Calculated properties

formula; symmetry; case; method; cell volume per atom [Å³ per atom]; experimental value
NbMoSe4; P-6m2; -; optB88-vdW; 22.4; -
Ru1 Si1 V1; F-43m; -; r²SCAN; 15.3; -
Li1 Pb1; Fdd2; -; PBE+D3(BJ); 23.0; Li1 Pb1 (R-3m): volume 22.21 Å³/atom (diffraction)
vanadium aluminium carbide MAX phase; -; -; PBE; 12.0; -
antifluorite Mg2Sn; Fm-3m; -; PBE; 26.3; volume 25.73 Å³/atom (diffraction)
Nb1 O10 Sb2 Ta1; Pm; +1.5% biaxial strain in the (100) plane; PET-OMAD-S (machine-learned potential); 14.1; -
O9 Pb3 Sn2 Ti1; Pm; +0.8% biaxial strain in the (001) plane; PBEsol; 13.5; -
fluorite zirconium(IV) oxide; -; at 3 GPa; PBEsol; 10.7; ZrO2 (Fm-3m) at ambient pressure: volume 11.34 Å³/atom (diffraction)
Nb1 Si4 Ti2 Zr1; Cmmm; -; optB88-vdW; 16.2; -
Ba1 Hf1 O6 Sr1 Zr1; R-3m; +1% uniaxial strain along [1-100]; PBEsol; 14.3; -
O9 Re1 W2; P-3m1; -2% uniaxial strain along [11-20]; SCAN; 13.5; -
AlB2N3; C2/m; at 1 GPa; rev-vdW-DF2; 10.1; -